Computed values

DFT-HSE06 run on Mo0.889W0.111Se2 [P6_3/mmc], random mixed crystal finished: theoretical E_gap = 1.40 eV
DFT-r2SCAN run on SrAg2V4O12 [P4/nbm] finished: theoretical E_gap = 2.18 eV
DFT-HSE06 run on Mg0.75Zn0.25Se [P63mc], random alloy finished: theoretical E_gap = 3.34 eV
DFT-r2SCAN run on HfTi5N5 [C2/m] finished: theoretical E_gap = 0.00 eV
DFT-HSE06 run on Sn0.938Mn0.062S [Pnma], random mixed crystal finished: theoretical E_gap = 1.25 eV
r2SCAN+rVV10 run on Ba2GaAl [R3m] finished: theoretical E_gap = 0.00 eV
DFT-HSE06 run on Gd0.375Y0.625VO4 [I4_1/amd], random mixed crystal finished: theoretical E_gap = 4.49 eV
DFT-r2SCAN run on HfOsP [P-62m] finished: theoretical E_gap = 0.00 eV [experiment: band gap 0 eV (Fe2P type, a metal, no gap)]
DFT-HSE06 run on Lu0.625Sc0.375VO4 [I4_1/amd], random mixed crystal finished: theoretical E_gap = 4.34 eV
DFT-r2SCAN run on Zr3O3N2 [Cm] finished: theoretical E_gap = 3.08 eV
DFT-HSE06 run on AlSb0.255As0.745 [F-43m], random mixed crystal finished: theoretical E_gap = 1.88 eV
r2SCAN+rVV10 run on ThS2Br2 [P-1] finished: theoretical E_gap = 2.50 eV
DFT-HSE06 run on BeTe0.108Se0.892 [F-43m], random mixed crystal finished: theoretical E_gap = 3.26 eV
DFT-HSE06 run on PbSe0.622S0.378 [Fm-3m], random mixed crystal finished: theoretical E_gap = 0.76 eV
r2SCAN+rVV10 run on BiSnSe [R3m] finished: theoretical E_gap = 0.00 eV
DFT-HSE06 run on Sc2S0.75Se2.25 [Fddd], random alloy finished: theoretical E_gap = 1.55 eV
DFT-HSE06 run on Ca0.492Mg0.508O [Fm-3m], random mixed crystal finished: theoretical E_gap = 5.83 eV
r2SCAN+rVV10 run on MnCrSe4 [C2/m] finished: theoretical E_gap = 0.00 eV
r2SCAN+rVV10 run on Ca2LaZn2Ge2 [R-3m] finished: theoretical E_gap = 0.00 eV
DFT-HSE06 run on BaZr0.25Bi0.75O3 [Pm-3m], random mixed crystal finished: theoretical E_gap = 0.42 eV
DFT-r2SCAN run on RuNbO4 [I4_1md] finished: theoretical E_gap = 0.00 eV
DFT-HSE06 run on Hf0.733Ti0.267S3 [P2_1/m], random mixed crystal finished: theoretical E_gap = 1.69 eV
DFT-HSE06 run on V0.125Ti0.875O2 [P4_2/mnm], random mixed crystal (remark: The cell didn't keep the structure that is given, since the atoms of one kind of site moved 0.10 Å together, so its values are those of a distorted form) finished: theoretical E_gap = 2.39 eV [experiment: undoped V0.125Ti0.875O2 (alloy, I41/amd): band gap 2.59 eV (295 K, diffuse reflectance)]
DFT-HSE06 run on CuAl0.1Sc0.9O2 [R-3m], random mixed crystal finished: theoretical E_gap = 3.57 eV